Relaxed structures from a DFT study of interstitial Cu in BN (P63/mmc)

They can include metastable forms and reference structures, such as a clean host or a free molecule. Learned potentials proposed many of the starting structures, and made any amorphous part.

A periodic cell (B48CuN48, charge -1), relaxed in HSE06:
97
Lattice="3.7508 -6.4965 6.5286 -7.5016 0 6.5286 -5.001 -8.662 0" pbc="T T T"
B -2.518 -7.21 1.723
N -5.003 -5.755 1.682
N -2.504 -5.757 1.694
B -3.754 -5.037 1.685
B -1.252 -5.017 1.719
N -3.756 -3.596 1.679
N -6.235 -7.934 1.808
N -3.764 -7.929 1.823
B -5 -7.199 1.793
N -1.254 -3.579 1.817
B -2.504 -2.874 1.789
N -2.485 -1.438 1.805
B -3.826 -9.411 1.917
B -0.001 -2.779 1.902
B -1.166 -0.754 1.9
N -4.998 -10.091 2.704
B -5.001 -10.09 4.357
N -5.001 -11.552 4.794
N -6.268 -9.357 4.788
N -3.736 -9.359 4.797
N -6.253 -5.036 4.844
B -6.243 -3.6 4.756
N -5.001 -2.871 4.797
B -4.995 -1.428 4.775
B -3.766 -12.25 4.851
N -2.502 -11.532 4.854
B -7.491 -10.079 4.85
B -2.513 -10.078 4.866
N -8.762 -9.365 4.875
N -1.244 -9.367 4.922
B -8.756 -7.924 4.878
B -6.258 -7.938 4.861
B -3.747 -7.94 4.882
B -1.251 -7.926 4.926
N -7.511 -7.198 4.91
N -5.002 -7.203 4.879
N 0.005 -7.206 4.885
B -7.504 -5.761 4.865
B -4.999 -5.767 4.884
B -2.496 -5.761 4.945
B 0 -5.76 4.905
N -3.75 -5.038 4.91
N -1.247 -5.042 4.946
N 1.252 -5.044 4.882
B -3.742 -3.593 4.867
B -1.235 -3.589 4.874
N -2.501 -2.87 4.867
N -2.495 -7.201 4.954
Cu -7.51 -1.42 6.686
N -6.246 -12.26 8.117
N -3.744 -12.264 8.14
B -7.499 -11.536 8.14
B -4.994 -11.539 8.098
B -2.499 -11.535 8.144
N -7.511 -10.091 8.139
N -5.005 -10.093 8.082
N -2.504 -10.089 8.101
B -6.259 -9.369 8.089
B -3.756 -9.369 8.068
B -1.249 -9.371 8.143
N -6.258 -7.921 8.098
N -3.751 -7.921 8.075
N -1.24 -7.927 8.134
B -7.512 -7.196 8.15
B -5.007 -7.195 8.085
B -2.491 -7.204 8.094
N -2.495 -5.761 8.111
N -5.006 -5.749 8.128
B -3.748 -5.036 8.134
B -1.237 -5.043 8.126
B -3.728 -13.716 8.213
B -8.774 -9.375 8.215
N -8.761 -7.926 8.196
B 0.027 -7.214 8.211
N 0.012 -5.767 8.175
N -7.505 -5.75 8.189
B -6.258 -5.011 8.207
N -3.744 -3.597 8.184
N -10.016 -10.098 8.334
N -6.25 -3.575 8.326
B -4.996 -2.873 8.302
B -3.753 -7.927 11.09
N -3.751 -9.375 11.169
N -5.004 -7.201 11.188
N -2.502 -7.199 11.189
B -7.504 -14.411 11.294
N -8.755 -13.699 11.322
B -5.009 -10.095 11.281
N -6.251 -9.368 11.325
B -6.26 -7.926 11.305
B -5.008 -5.75 11.305
N -6.258 -13.695 11.378
B -6.258 -12.252 11.389
B -8.763 -12.249 11.379
N -7.505 -11.532 11.399
N -5.004 -11.531 11.368
B -7.506 -10.089 11.402

A periodic cell (B48CuN48, charge -2, net moment 1 μB), relaxed in HSE06:
97
Lattice="3.7508 -6.4965 6.5286 -7.5016 0 6.5286 -5.001 -8.662 0" pbc="T T T"
B -2.522 -7.212 1.748
N -2.504 -5.757 1.706
N -5.002 -5.749 1.69
B -3.752 -5.034 1.688
B -1.251 -5.017 1.736
N -3.753 -3.595 1.67
B -5.002 -7.193 1.825
N -1.251 -3.579 1.849
B -2.501 -2.872 1.796
N -2.478 -1.439 1.828
N -6.233 -7.929 1.859
N -3.767 -7.925 1.873
B -3.846 -9.416 1.958
B 0 -2.778 1.965
B -1.147 -0.757 1.951
N -4.996 -10.099 2.788
B -5.001 -10.09 4.423
B -6.258 -3.607 4.671
B -5 -1.416 4.72
N -6.268 -9.359 4.849
B -7.504 -5.764 4.827
N -6.25 -5.047 4.797
N -5.007 -2.869 4.759
B -3.768 -12.251 4.878
N -5.004 -11.549 4.859
N -2.501 -11.534 4.873
B -7.495 -10.077 4.871
B -2.507 -10.08 4.894
N -8.757 -9.362 4.856
N -3.733 -9.36 4.854
N -1.241 -9.365 4.925
B -8.755 -7.922 4.855
B -6.257 -7.939 4.889
B -3.747 -7.94 4.913
B -1.25 -7.923 4.923
N -7.508 -7.199 4.906
N -5.001 -7.205 4.901
N -0.004 -7.201 4.857
B -5.001 -5.768 4.874
B -0.002 -5.758 4.899
N -3.752 -5.035 4.905
N 1.246 -5.039 4.872
B -3.754 -3.586 4.859
B -1.239 -3.588 4.908
N -2.505 -2.869 4.886
N -2.497 -7.199 4.964
B -2.5 -5.758 4.952
N -1.252 -5.039 4.959
Cu -7.509 -1.371 6.785
N -6.247 -12.261 8.106
N -3.743 -12.264 8.138
B -7.501 -11.537 8.13
B -4.994 -11.539 8.086
B -2.498 -11.531 8.14
N -7.516 -10.092 8.129
N -5.008 -10.094 8.06
N -2.501 -10.087 8.074
B -6.261 -9.371 8.074
B -3.756 -9.368 8.058
B -1.247 -9.37 8.124
N -6.26 -7.923 8.088
N -3.751 -7.921 8.055
N -1.236 -7.927 8.12
B -5.005 -7.197 8.087
B -2.492 -7.207 8.094
N -2.493 -5.761 8.096
N -5.007 -5.749 8.118
B -3.748 -5.038 8.124
B -1.235 -5.046 8.122
B -3.724 -13.717 8.232
B -8.783 -9.378 8.223
N -8.763 -7.927 8.209
B -7.513 -7.199 8.154
B 0.033 -7.217 8.219
N -7.506 -5.751 8.202
N 0.015 -5.768 8.184
B -6.258 -5.012 8.218
N -3.745 -3.598 8.176
B -4.998 -2.873 8.31
N -10.022 -10.101 8.358
N -6.252 -3.576 8.357
N -3.75 -9.412 11.042
N -5.028 -7.188 11.118
N -2.477 -7.183 11.108
B -7.498 -14.421 11.228
B -4.992 -10.101 11.188
B -6.255 -7.914 11.249
N -8.757 -13.7 11.293
N -6.252 -13.693 11.333
B -6.255 -12.255 11.346
N -5.004 -11.541 11.307
N -6.245 -9.366 11.279
B -3.749 -7.942 11.271
B -5.016 -5.763 11.258
B -8.759 -12.257 11.369
N -7.503 -11.53 11.375
B -7.494 -10.083 11.382

A periodic cell (B48CuN48, charge -3), relaxed in HSE06:
97
Lattice="3.7508 -6.4965 6.5286 -7.5016 0 6.5286 -5.001 -8.662 0" pbc="T T T"
N -5.001 -5.751 1.687
N -2.503 -5.757 1.718
B -3.752 -5.035 1.688
N -3.752 -3.596 1.661
B -5 -7.198 1.832
B -2.528 -7.216 1.767
B -1.25 -5.009 1.759
B -2.499 -2.871 1.806
N -6.229 -7.936 1.888
N -3.77 -7.931 1.905
N -1.251 -3.574 1.89
N -2.473 -1.439 1.86
B -3.873 -9.432 2.015
B -0.001 -2.746 2.021
B -1.124 -0.773 2.009
N -5 -10.097 2.903
B -5.001 -10.092 4.504
B -6.269 -3.602 4.615
N -5.01 -2.867 4.723
B -5.01 -1.406 4.661
N -8.758 -9.36 4.838
B -8.757 -7.921 4.833
N -0.006 -7.2 4.82
B -7.504 -5.761 4.803
N -6.25 -5.049 4.767
N 1.245 -5.041 4.849
B -3.767 -12.257 4.902
N -5.004 -11.553 4.936
N -2.5 -11.536 4.892
B -7.5 -10.074 4.901
B -2.502 -10.082 4.927
N -6.27 -9.357 4.928
N -3.729 -9.36 4.93
N -1.236 -9.365 4.925
B -6.26 -7.938 4.925
B -1.247 -7.922 4.916
N -7.509 -7.197 4.907
N -5.001 -7.206 4.928
B -5.005 -5.768 4.871
B -0.001 -5.759 4.883
N -3.756 -5.033 4.902
B -3.763 -3.58 4.853
B -1.242 -3.588 4.945
N -2.508 -2.868 4.912
B -3.745 -7.94 4.952
N -2.497 -7.197 4.973
B -2.503 -5.756 4.957
N -1.255 -5.04 4.968
Cu -7.501 -1.423 6.86
N -5.009 -10.094 8.046
N -3.75 -7.919 8.043
N -6.247 -12.261 8.096
N -3.74 -12.267 8.134
B -7.503 -11.536 8.122
B -4.992 -11.54 8.077
B -2.496 -11.531 8.133
N -7.519 -10.092 8.124
N -2.5 -10.087 8.054
B -6.262 -9.369 8.062
B -3.756 -9.365 8.054
B -1.245 -9.37 8.106
N -6.262 -7.921 8.079
N -1.231 -7.928 8.102
B -5.005 -7.193 8.096
B -2.49 -7.206 8.096
N -2.494 -5.758 8.075
N -5.01 -5.742 8.104
B -3.75 -5.036 8.109
B -1.233 -5.047 8.114
B -3.717 -13.723 8.241
B -8.791 -9.38 8.238
N -8.767 -7.928 8.223
B -7.515 -7.198 8.161
B 0.04 -7.22 8.226
N -7.506 -5.75 8.217
N 0.018 -5.769 8.186
B -6.261 -5.001 8.232
N -3.747 -3.596 8.167
B -5.001 -2.87 8.321
N -10.028 -10.099 8.395
N -6.253 -3.569 8.393
N -3.748 -9.415 10.964
N -5.04 -7.18 10.998
N -2.468 -7.178 10.996
B -7.494 -14.434 11.147
B -4.979 -10.094 11.125
N -8.755 -13.702 11.24
N -6.243 -9.364 11.229
B -6.245 -7.905 11.175
B -5.017 -5.774 11.187
N -6.25 -13.691 11.282
B -6.251 -12.256 11.306
N -7.501 -11.531 11.348
N -5.003 -11.54 11.263
B -8.757 -12.265 11.35
B -7.486 -10.082 11.357
B -3.75 -7.936 11.398

A periodic cell (B48CuN48, charge +2, net moment 1 μB), relaxed in HSE06 with forces of up to 0.21 eV/Å left:
97
Lattice="3.7508 -6.4965 6.5286 -7.5016 0 6.5286 -5.001 -8.662 0" pbc="T T T"
B -2.473 -7.215 1.695
N -4.987 -5.774 1.745
N -2.488 -5.777 1.68
B -3.732 -5.052 1.706
B -1.237 -5.061 1.653
N -3.741 -3.613 1.695
N -1.24 -3.61 1.691
B -2.496 -2.905 1.748
B 0.011 -2.909 1.682
N 0.002 -1.437 1.748
B -3.714 -9.381 1.753
N -6.231 -7.95 1.801
N -3.732 -7.94 1.764
B -4.954 -7.193 1.825
N -2.503 -1.453 1.843
B -1.263 -0.759 1.958
N 1.247 -5.044 4.724
B -3.751 -12.254 4.827
N 0.007 -7.218 4.826
B -0.01 -5.774 4.8
N -4.994 -11.545 4.898
N -2.493 -11.549 4.862
B -7.491 -10.107 4.935
B -4.992 -10.102 4.931
B -2.495 -10.098 4.904
N -8.741 -9.383 4.915
N -6.242 -9.38 4.922
N -3.741 -9.381 4.925
N -1.243 -9.383 4.897
B -8.74 -7.942 4.904
B -6.244 -7.936 4.942
B -3.743 -7.937 4.937
B -1.251 -7.94 4.887
N -7.495 -7.215 4.921
N -4.993 -7.216 4.935
N -2.492 -7.218 4.921
B -7.493 -5.772 4.91
B -4.991 -5.772 4.935
B -2.497 -5.775 4.921
N -6.243 -5.051 4.913
N -3.741 -5.052 4.936
N -1.242 -5.051 4.886
B -6.233 -3.615 4.872
B -3.739 -3.611 4.93
B -1.244 -3.605 4.91
N -4.989 -2.888 4.896
N -2.49 -2.886 4.935
B -4.977 -1.451 4.869
Cu 2.871 -6.518 6.544
B -7.493 -11.551 8.138
N -7.493 -10.109 8.142
N -4.992 -10.11 8.143
B -6.243 -9.388 8.133
N -6.242 -7.944 8.131
N -3.741 -7.946 8.145
B -7.488 -7.22 8.14
B -4.992 -7.225 8.123
N -7.492 -5.775 8.142
N -4.992 -5.78 8.14
B -6.241 -5.059 8.133
B -3.743 -5.053 8.128
N -3.745 -3.61 8.137
N -6.243 -12.275 8.155
N -3.743 -12.276 8.219
B -5 -11.549 8.169
B -2.492 -11.547 8.231
N -9.993 -10.108 8.201
N -2.49 -10.112 8.181
B -8.734 -9.384 8.171
B -3.743 -9.389 8.151
B -1.242 -9.389 8.207
N -8.739 -7.942 8.172
N -1.241 -7.944 8.205
B -2.493 -7.22 8.159
N -2.494 -5.778 8.151
N 0.007 -5.776 8.248
B -1.251 -5.051 8.178
N -6.246 -3.611 8.153
B -4.992 -2.894 8.159
B -3.771 -13.699 8.286
B -0.01 -7.218 8.289
B -5.015 -5.738 11.135
B -7.47 -14.44 11.317
N -8.75 -13.72 11.314
N -3.74 -9.388 11.334
B -6.274 -7.957 11.311
B -3.708 -7.969 11.251
N -4.984 -7.213 11.273
N -2.485 -7.22 11.318
N -6.244 -13.713 11.394
B -8.744 -12.252 11.374
B -6.244 -12.267 11.406
N -7.498 -11.548 11.409
N -4.996 -11.547 11.417
B -7.499 -10.105 11.404
B -4.996 -10.111 11.366
N -6.245 -9.382 11.368

A periodic cell (B48CuN48, charge +2, net moment 1 μB), relaxed in DD-RSH-CAM:
97
Lattice="3.7508 -6.4965 6.5286 -7.5016 0 6.5286 -5.001 -8.662 0" pbc="T T T"
Cu -0.001 -0.007 0.009
B -1.244 -5.057 1.642
N -1.247 -3.608 1.631
B 0.002 -2.911 1.609
N 0.002 -1.419 1.616
N -6.243 -7.946 1.709
B -2.474 -7.208 1.718
N -2.497 -5.776 1.686
B -3.744 -5.05 1.714
N -3.75 -3.614 1.68
B -2.504 -2.9 1.685
N -2.51 -1.452 1.742
B -3.708 -9.397 1.815
N -3.748 -7.942 1.77
B -4.995 -7.185 1.846
N -5 -5.771 1.766
B -1.29 -0.74 1.8
B -0.016 -5.774 4.846
N 1.24 -5.047 4.799
B -6.246 -3.616 4.846
B -3.757 -12.261 4.878
N -2.5 -11.551 4.926
N -5 -11.546 4.896
B -7.497 -10.107 4.902
B -5 -10.102 4.917
B -2.501 -10.099 4.927
N -8.752 -9.381 4.882
N -6.25 -9.381 4.896
N -3.75 -9.381 4.91
N -1.251 -9.383 4.923
B -8.738 -7.939 4.852
B -6.248 -7.937 4.907
B -3.749 -7.936 4.921
B -1.258 -7.939 4.906
N -7.498 -7.215 4.88
N -5 -7.215 4.903
N -2.501 -7.215 4.915
N -0.004 -7.217 4.866
B -7.5 -5.771 4.875
B -4.998 -5.771 4.907
B -2.504 -5.771 4.91
N -6.25 -5.05 4.883
N -3.751 -5.048 4.912
N -1.252 -5.05 4.889
B -3.746 -3.608 4.904
B -1.251 -3.607 4.9
N -5.002 -2.884 4.88
N -2.499 -2.884 4.907
B -4.98 -1.455 4.868
B -6.252 -5.06 8.146
N -6.253 -3.609 8.149
B -3.774 -13.705 8.203
N -6.254 -12.277 8.167
N -3.752 -12.277 8.193
B -7.501 -11.553 8.175
B -5.007 -11.551 8.17
B -2.507 -11.545 8.228
N -7.5 -10.11 8.186
N -5.001 -10.112 8.162
N -2.502 -10.111 8.192
B -8.736 -9.386 8.231
B -6.249 -9.389 8.164
B -3.754 -9.389 8.167
B -1.253 -9.389 8.199
N -8.749 -7.943 8.21
N -6.252 -7.945 8.16
N -3.753 -7.945 8.172
N -1.253 -7.945 8.194
B -7.495 -7.221 8.167
B -5.004 -7.225 8.152
B -2.504 -7.224 8.168
B -0.014 -7.222 8.22
N -7.501 -5.777 8.15
N -5.003 -5.779 8.164
N -2.504 -5.78 8.179
N -0.001 -5.78 8.191
B -3.753 -5.058 8.157
B -1.256 -5.054 8.172
N -3.752 -3.615 8.18
B -4.995 -2.9 8.199
N -9.993 -10.114 8.278
B -3.758 -7.976 11.228
B -7.463 -14.42 11.273
N -6.243 -13.709 11.331
N -3.753 -9.389 11.308
N -5.005 -7.219 11.306
B -5.045 -5.764 11.261
B -6.248 -12.261 11.389
N -7.506 -11.553 11.442
N -5.003 -11.546 11.393
B -7.509 -10.103 11.431
B -5.01 -10.11 11.359
N -6.256 -9.384 11.388
B -6.279 -7.953 11.359
N -2.51 -7.214 11.364
N -8.755 -13.74 11.458
B -8.755 -12.248 11.466

A periodic cell (B48CuN48, charge +1), relaxed in DD-RSH-CAM with forces of up to 0.18 eV/Å left:
97
Lattice="3.7508 -6.4965 6.5286 -7.5016 0 6.5286 -5.001 -8.662 0" pbc="T T T"
B -2.484 -7.215 1.711
N -2.496 -5.777 1.681
B -3.743 -5.052 1.703
B -1.244 -5.057 1.663
N -3.747 -3.612 1.673
N -1.247 -3.611 1.691
B -2.5 -2.896 1.717
B 0.004 -2.904 1.717
B -3.725 -9.388 1.808
N -6.246 -7.943 1.816
N -3.742 -7.94 1.793
B -4.985 -7.2 1.837
N -4.996 -5.772 1.757
N -2.509 -1.453 1.787
N 0.004 -1.445 1.796
B -1.273 -0.743 1.879
B -3.753 -12.26 4.837
N 0.003 -7.215 4.838
B -0.006 -5.772 4.823
N 1.244 -5.043 4.757
B -6.243 -3.614 4.85
B -4.986 -1.45 4.842
N -4.999 -11.545 4.888
N -2.498 -11.547 4.866
B -7.498 -10.107 4.905
B -4.999 -10.102 4.912
B -2.498 -10.101 4.901
N -8.748 -9.383 4.886
N -6.249 -9.381 4.904
N -3.748 -9.381 4.913
N -1.247 -9.381 4.898
B -8.746 -7.94 4.879
B -6.249 -7.938 4.919
B -3.748 -7.937 4.924
B -1.251 -7.938 4.889
N -7.499 -7.217 4.903
N -4.999 -7.217 4.921
N -2.498 -7.216 4.916
B -7.5 -5.773 4.895
B -4.998 -5.773 4.918
B -2.499 -5.773 4.911
N -6.249 -5.052 4.899
N -3.748 -5.052 4.918
N -1.249 -5.051 4.884
B -3.746 -3.61 4.904
B -1.248 -3.608 4.895
N -4.997 -2.887 4.871
N -2.497 -2.886 4.907
Cu 3.397 -6.576 6.532
B -4.997 -7.221 8.148
N -6.247 -12.274 8.171
N -3.747 -12.274 8.231
B -7.497 -11.55 8.166
B -5 -11.55 8.185
B -2.499 -11.548 8.237
N -9.994 -10.109 8.249
N -7.497 -10.107 8.168
N -4.997 -10.109 8.162
N -2.498 -10.109 8.186
B -8.741 -9.385 8.202
B -6.246 -9.387 8.158
B -3.748 -9.386 8.164
B -1.248 -9.387 8.188
N -8.745 -7.942 8.192
N -6.247 -7.943 8.156
N -3.747 -7.943 8.157
N -1.248 -7.944 8.177
B -7.494 -7.219 8.165
B -2.497 -7.221 8.156
B -0.005 -7.222 8.24
N -7.497 -5.776 8.166
N -4.997 -5.777 8.162
N -2.498 -5.777 8.158
N 0.003 -5.778 8.226
B -6.247 -5.057 8.168
B -3.747 -5.054 8.155
B -1.25 -5.053 8.179
N -6.248 -3.611 8.198
N -3.747 -3.611 8.17
B -4.995 -2.892 8.204
B -3.763 -13.709 8.27
B -3.735 -7.963 11.228
B -5.019 -5.75 11.204
B -7.482 -14.429 11.285
N -8.748 -13.712 11.288
N -3.746 -9.391 11.309
B -6.265 -7.947 11.328
N -4.997 -7.215 11.26
N -2.493 -7.218 11.291
N -6.247 -13.712 11.372
B -8.75 -12.255 11.365
B -6.249 -12.266 11.395
N -7.5 -11.547 11.403
N -5 -11.547 11.406
B -7.502 -10.102 11.403
B -5.001 -10.108 11.358
N -6.249 -9.382 11.366

A periodic cell (B48CuN48, net moment 1 μB), relaxed in DD-RSH-CAM:
97
Lattice="3.7508 -6.4965 6.5286 -7.5016 0 6.5286 -5.001 -8.662 0" pbc="T T T"
B -2.496 -7.201 1.741
N -4.999 -5.762 1.688
N -2.5 -5.76 1.703
B -3.749 -5.038 1.687
B -1.249 -5.042 1.732
N -3.745 -3.594 1.674
N -6.256 -7.92 1.84
B -5.002 -7.199 1.802
N -1.252 -3.598 1.839
B -2.503 -2.873 1.786
N -2.505 -1.427 1.825
N -3.748 -7.92 1.853
B 0.001 -2.896 1.942
B -1.271 -0.694 1.949
B -3.729 -9.356 1.958
N 0.001 -1.428 2.096
B -6.256 -3.603 4.677
B -4.996 -1.42 4.695
N -8.75 -9.366 4.837
B -8.752 -7.922 4.84
N -0.006 -7.2 4.813
B -7.503 -5.76 4.823
N -6.251 -5.042 4.806
N 1.245 -5.034 4.832
N -5.006 -2.869 4.756
B -3.752 -12.257 4.917
N -2.499 -11.537 4.915
B -7.506 -10.088 4.923
B -2.496 -10.093 4.944
N -1.248 -9.368 4.9
B -6.253 -7.924 4.945
B -1.251 -7.924 4.891
N -7.502 -7.202 4.893
N -5.002 -7.202 4.947
N -2.501 -7.202 4.937
B -5.003 -5.759 4.891
B -2.505 -5.758 4.927
B -0.004 -5.758 4.858
N -3.754 -5.034 4.903
N -1.254 -5.037 4.925
B -3.76 -3.589 4.869
B -1.255 -3.594 4.95
N -2.505 -2.87 4.929
N -5.003 -11.534 4.969
B -5 -10.09 4.985
N -6.253 -9.368 4.972
N -3.747 -9.368 4.977
B -3.751 -7.923 4.965
Cu -7.507 -1.422 6.64
N -6.253 -12.255 8.12
B -7.503 -11.533 8.146
B -5.002 -11.532 8.115
N -7.505 -10.089 8.148
N -5.002 -10.09 8.084
N -2.495 -10.093 8.103
B -6.252 -9.368 8.103
B -3.748 -9.369 8.091
B -1.247 -9.369 8.139
N -6.253 -7.925 8.101
N -3.75 -7.925 8.071
N -1.247 -7.926 8.125
B -5 -7.203 8.099
B -2.501 -7.202 8.1
N -5.002 -5.756 8.122
N -2.502 -5.757 8.097
B -3.752 -5.036 8.127
B -1.252 -5.037 8.129
B -3.755 -13.695 8.233
N -3.751 -12.256 8.155
B -2.499 -11.534 8.157
B -8.749 -9.367 8.235
N -8.753 -7.925 8.214
B -7.5 -7.203 8.162
B -0.004 -7.202 8.217
N -7.501 -5.758 8.202
N 0 -5.759 8.184
B -6.249 -5.04 8.217
N -3.754 -3.591 8.178
N -6.249 -3.597 8.348
B -4.997 -2.873 8.304
N -9.998 -10.09 8.363
N -3.75 -9.4 11.049
N -5.032 -7.184 11.06
N -2.474 -7.187 11.071
B -7.494 -14.42 11.203
B -4.998 -10.098 11.185
B -6.26 -7.917 11.203
B -3.754 -7.926 11.183
B -5.012 -5.756 11.215
N -8.753 -13.701 11.272
N -6.249 -13.697 11.317
B -6.25 -12.256 11.335
N -5.002 -11.537 11.303
N -6.25 -9.366 11.255
B -8.75 -12.261 11.371
N -7.5 -11.534 11.366
B -7.497 -10.088 11.359

A periodic cell (B48CuN48, charge -1), relaxed in DD-RSH-CAM:
97
Lattice="3.7508 -6.4965 6.5286 -7.5016 0 6.5286 -5.001 -8.662 0" pbc="T T T"
B -2.517 -7.209 1.735
N -5.003 -5.754 1.69
N -2.504 -5.757 1.703
B -3.754 -5.036 1.693
B -1.253 -5.018 1.732
N -3.757 -3.596 1.687
N -6.235 -7.932 1.82
N -3.764 -7.927 1.837
B -5.001 -7.198 1.802
N -1.255 -3.58 1.831
B -2.505 -2.874 1.798
N -2.487 -1.439 1.817
B -3.82 -9.407 1.931
B -0.001 -2.785 1.915
B -1.171 -0.752 1.91
N -4.997 -10.09 2.702
B -5.001 -10.089 4.352
B -3.767 -12.251 4.839
N -5.001 -11.553 4.785
N -2.503 -11.532 4.845
B -7.493 -10.079 4.838
N -6.271 -9.357 4.78
N -3.735 -9.358 4.789
N -6.253 -5.036 4.839
B -6.244 -3.6 4.751
N -5.002 -2.872 4.791
B -4.995 -1.429 4.765
B -2.513 -10.078 4.855
N -8.763 -9.364 4.86
N -1.244 -9.366 4.908
B -8.757 -7.923 4.864
B -6.258 -7.938 4.851
B -3.747 -7.939 4.87
B -1.25 -7.925 4.911
N -7.512 -7.197 4.896
N -5.003 -7.203 4.871
N -2.495 -7.201 4.939
N 0.006 -7.206 4.871
B -7.504 -5.76 4.857
B -4.999 -5.767 4.876
B -2.496 -5.761 4.93
B 0.001 -5.76 4.889
N -3.75 -5.037 4.9
N -1.247 -5.043 4.929
N 1.253 -5.045 4.867
B -3.742 -3.593 4.858
B -1.235 -3.591 4.861
N -2.5 -2.871 4.857
Cu -7.513 -1.42 6.661
N -6.246 -12.26 8.125
B -7.499 -11.536 8.148
B -4.995 -11.538 8.109
N -7.51 -10.091 8.15
N -5.005 -10.092 8.099
N -2.504 -10.089 8.114
B -6.258 -9.369 8.103
B -3.755 -9.37 8.083
N -6.258 -7.921 8.113
N -3.752 -7.921 8.09
N -1.241 -7.927 8.144
B -5.007 -7.195 8.1
B -2.492 -7.205 8.106
N -5.005 -5.75 8.139
N -2.494 -5.761 8.118
B -3.747 -5.036 8.142
B -1.237 -5.043 8.134
B -3.729 -13.715 8.224
N -3.745 -12.264 8.151
B -2.499 -11.535 8.155
B -8.773 -9.374 8.227
B -1.249 -9.371 8.153
N -8.761 -7.925 8.209
B -7.512 -7.196 8.164
B 0.026 -7.213 8.221
N 0.012 -5.766 8.184
N -7.505 -5.75 8.202
B -6.258 -5.013 8.22
N -3.744 -3.597 8.19
N -10.014 -10.099 8.347
N -6.249 -3.577 8.339
B -4.996 -2.874 8.31
B -3.752 -7.925 11.075
N -3.751 -9.372 11.166
N -5.003 -7.203 11.18
N -2.501 -7.2 11.18
B -7.506 -14.411 11.283
N -8.755 -13.698 11.315
B -5.007 -10.095 11.276
N -6.25 -9.369 11.32
B -6.258 -7.927 11.296
B -5.007 -5.752 11.294
N -6.259 -13.696 11.366
B -6.258 -12.252 11.38
B -8.763 -12.248 11.37
N -7.505 -11.532 11.389
N -5.005 -11.531 11.361
B -7.506 -10.088 11.392

A periodic cell (B48CuN48, charge -2, net moment 1 μB), relaxed in DD-RSH-CAM:
97
Lattice="3.7508 -6.4965 6.5286 -7.5016 0 6.5286 -5.001 -8.662 0" pbc="T T T"
N -2.503 -5.757 1.716
N -5.002 -5.749 1.699
B -3.752 -5.033 1.698
B -1.251 -5.018 1.748
N -3.754 -3.594 1.68
B -5.001 -7.193 1.833
B -2.521 -7.212 1.759
B -2.501 -2.871 1.806
N -2.48 -1.439 1.837
N -6.233 -7.926 1.867
N -3.766 -7.923 1.882
N -1.252 -3.58 1.861
B -3.841 -9.412 1.967
B 0 -2.787 1.98
B -1.153 -0.754 1.957
N -4.998 -10.099 2.781
B -5 -10.092 4.412
B -6.259 -3.606 4.674
B -5.001 -1.415 4.711
N -5.004 -11.553 4.844
N -8.757 -9.362 4.841
N -6.268 -9.358 4.834
N -3.732 -9.359 4.84
B -8.755 -7.922 4.842
N -0.003 -7.201 4.844
B -7.503 -5.764 4.824
N -6.251 -5.047 4.798
B -3.755 -3.585 4.85
N -5.008 -2.869 4.755
B -3.767 -12.254 4.862
N -2.502 -11.533 4.861
B -7.495 -10.076 4.856
B -2.507 -10.079 4.878
N -1.24 -9.365 4.909
B -6.257 -7.939 4.875
B -3.746 -7.94 4.899
B -1.249 -7.922 4.906
N -7.508 -7.199 4.892
N -5.001 -7.205 4.891
N -2.497 -7.199 4.947
B -5.002 -5.768 4.868
B -2.501 -5.758 4.936
B -0.002 -5.758 4.882
N -3.754 -5.035 4.896
N -1.253 -5.04 4.94
N 1.246 -5.041 4.855
B -1.24 -3.588 4.892
N -2.505 -2.869 4.874
Cu -7.511 -1.35 6.768
N -6.247 -12.262 8.115
B -7.501 -11.538 8.139
B -4.995 -11.539 8.1
N -7.515 -10.094 8.141
N -5.007 -10.094 8.077
N -2.501 -10.088 8.091
B -6.26 -9.372 8.09
B -3.756 -9.368 8.076
B -1.248 -9.37 8.138
N -6.26 -7.924 8.102
N -3.752 -7.922 8.07
N -1.236 -7.928 8.13
B -5.005 -7.198 8.103
B -2.492 -7.207 8.107
N -2.494 -5.761 8.103
N -5.006 -5.75 8.128
B -3.748 -5.038 8.133
B -1.236 -5.046 8.13
B -3.725 -13.715 8.242
N -3.743 -12.263 8.15
B -2.498 -11.531 8.153
B -8.78 -9.379 8.235
N -8.763 -7.928 8.221
B -7.513 -7.201 8.168
B 0.031 -7.216 8.228
N -7.506 -5.753 8.214
N 0.014 -5.767 8.191
B -6.258 -5.014 8.23
N -3.746 -3.598 8.182
B -4.999 -2.873 8.318
N -10.02 -10.101 8.366
N -6.251 -3.578 8.368
N -3.751 -9.412 11.047
N -5.028 -7.188 11.108
N -2.477 -7.184 11.098
B -7.497 -14.423 11.219
B -4.991 -10.1 11.191
B -6.254 -7.914 11.24
B -5.014 -5.763 11.246
N -8.755 -13.7 11.283
N -6.252 -13.693 11.324
B -6.254 -12.255 11.34
N -5.003 -11.54 11.308
N -6.246 -9.367 11.275
B -3.749 -7.942 11.258
B -8.76 -12.257 11.358
N -7.503 -11.531 11.366
B -7.495 -10.084 11.371
